Calculated properties

formula & space group & system & method & remark & result & experimental value \\
\hline
La2LuAlO6 & P21/c & - & HSE06+BSE & doubtful & Eb^exc of the direct-exciton ground state 0.607 eV; lowest bright exciton energy 5.515 eV; refractive index n at 589 nm with electron-hole interaction 2.128 & - \\
Y6TeO12 & R-3, #148 & - & G0W0+BSE & - & Eb^exc of the direct-exciton ground state 0.614 eV; refractive index n at 589 nm with electron-hole interaction 1.991 & - \\
GaAl2N3 & I4/mmm & +1.6% biaxial strain in the (001) plane, other dimensions held & HSE06+BSE & - & Eb^exc of the direct-exciton ground state 0.299 eV; lowest bright exciton energy 4.249 eV; refractive index n at 589 nm with electron-hole interaction 2.410 & GaAl2N3 (alloy, P63mc): refractive index 2.211 (film, along c, prism coupling at 632.8 nm) \\
YK2O6I & Fm-3m, #225 & - & HSE06+BSE & - & Eb^exc of the direct-exciton ground state 1.259 eV; refractive index n at 589 nm with electron-hole interaction 1.917 & - \\